DFT results

According to PET-OMat-S (machine-learned potential), AlInS<sub>3</sub> in R3c, no. 161 has a volume of 19.9 Å³ per atom. At the PBE+D3(BJ) level, Al4AsSb3 in P-43m shows a birefringence (extraordinary less ordinary index) of 0.000. According to PBE+D3(BJ), Se<sub>3</sub>Te<sub>5</sub>W<sub>4</sub> in Pm, no. 6 has a lattice constant a of 6.116 Å, a lattice constant b of 3.405 Å, a lattice constant c of 13.32 Å and a β of the conventional cell of 91.35 °. According to LDA, the (010) face of dialuminum triselenide (Al<sub>2</sub>Se<sub>3</sub>) in Cc, no. 9 (10.0 Å film) has an ionization potential of 6.13 eV. At the HSE06@PBE level, the (010) face of AlB<sub>2</sub>GaN<sub>4</sub> in Cm, no. 8 (5.7 Å film) shows a theoretical band gap of 3.74 eV. At the LDA level, the (100) face of Al<sub>2</sub>GaP<sub>3</sub> in I-4m2, no. 119 (3.9 Å film) shows a theoretical smallest direct gap of 2.225 eV. At the r2SCAN level, Ge<sub>2</sub>HfSi<sub>2</sub>Ti in F222, no. 22 shows a lattice constant a of 5.015 Å, a lattice constant b of 8.590 Å and a lattice constant c of 8.850 Å. At the PET-MAD-S 1.6 (machine-learned potential) level, CaGa<sub>2</sub>Sb<sub>2</sub> in R-3m, no. 166 shows a bulk modulus of 46 GPa. At the WC level, the (010) surface of LiCoF4 in P21/c (7.2 Å film) (remark: not the ground state) shows a largest spin moment on one atom of 2.986 μB. At the PBEsol level, beta-trisilicon tetranitride shows a volume of 10.6 Å³ per atom. When it is measured, the volume is 10.40 Å³/atom (295 K, diffraction). According to PBEsol, a neutral Hf monovacancy in HfN<sub>4</sub>Ti<sub>2</sub>Zr in Pmm2, no. 25 (32-atom cell) has a mean outward shift of the defect site's first shell of neighbours of 0.080 Å and a largest shift of a host atom of 0.090 Å. At the HSE06@PBE level, the (11-20) face of wurtzite aluminium antimonide (6.5 Å film) shows an electron affinity of 4.22 eV. As measured, AlSb (zincblende, F-43m) has an electron affinity of 3.6 eV (300 K).